Computed values

SrMn3O4 (P21/m) was studied in r²SCAN+U, where its volume equals 15.2 Å³/atom.

Within r2SCAN, monoclinic BeSrLi5N3 (#12) is found to have a volume of 10.8 Å³/atom.

Within r2SCAN, monoclinic Ni2Na2O4I (#8) is found to have a volume of 15.1 Å³/atom.

monoclinic lead orthophosphate (#5) was studied in PBE, where its volume equals 15.6 Å³/atom. As measured, Pb3(PO4)2 (C2/c) has a volume of 13.93 Å³/atom (diffraction).

orthorhombic SnBi2O2F4 (#63) was studied in PBE, where its volume equals 16.9 Å³/atom.

rhombohedral Fe3MnLi3O8 (#166) was studied in r²SCAN+U, where its volume equals 9.7 Å³/atom.

cubic InLu3N4 (#221) was studied in r2SCAN, where its volume equals 13.3 Å³/atom.

PbW2O7 (Fmm2) was studied in r2SCAN, where its volume equals 13.0 Å³/atom.